trigonal ScInN₂ (scandium indium nitride) (space group No. 156)
functional: DFT (LDA)
atomic volume: 14 Å3/atom

simple cubic Ge
functional: DFT-PBEsol
atomic volume: 19 Å3/atom
lab value: Ge (Fd-3m): volume 22.64 Å³/atom (298 K, diffraction)

tetragonal CsPbBr₂Cl (space group No. 123)
functional: DFT-PBE
atomic volume: 41 Å3/atom

1T-HfS2 (space group P-3m1)
functional: PBE+D3(BJ)
atomic volume: 22 Å3/atom

tetragonal CdZnTe₂ (cadmium zinc telluride) (space group No. 122)
functional: PET-OMAD-S (machine-learned potential)
atomic volume: 31 Å3/atom

monoclinic CuAlSSe (space group No. 9)
functional: DFT (LDA)
atomic volume: 19 Å3/atom

AgInI4 (space group P2/m)
functional: PET-OMAD-S+D3(BJ) (machine-learned potential)
atomic volume: 31 Å3/atom

Cd8SeS3Te4 (space group P3m1)
functional: SevenNet-0 (machine-learned potential)
atomic volume: 32 Å3/atom

Sn3Ge5 (space group Amm2)
functional: PET-OMat-S (machine-learned potential)
atomic volume: 29 Å3/atom

monoclinic InGaAl₂Sb₄ (indium gallium aluminum antimonide) (space group No. 8)
functional: PET-OMat-S (machine-learned potential)
atomic volume: 32 Å3/atom

monoclinic Co₃ZnF₈ (cobalt zinc fluoride) (space group No. 10)
functional: SevenNet-0 (machine-learned potential)
atomic volume: 12 Å3/atom

orthorhombic VS (vanadium sulfide) (space group No. 62)
functional: PET-OMat-S (machine-learned potential)
atomic volume: 14 Å3/atom
lab value: volume 14.11 Å³/atom (diffraction)

rhombohedral InGaN₂ (indium gallium nitride) (space group No. 166)
functional: SevenNet-0 (machine-learned potential)
atomic volume: 12 Å3/atom

trigonal CrNiTe₂ (chromium nickel telluride) (space group No. 164)
functional: PET-OMat-S (machine-learned potential)
atomic volume: 20 Å3/atom

trigonal B₂NP (space group No. 156)
functional: DFT-PBEsol
atomic volume: 9 Å3/atom

orthorhombic HfSnWGeO₈ (space group No. 44)
functional: SevenNet-l3i5 (machine-learned potential)
atomic volume: 12 Å3/atom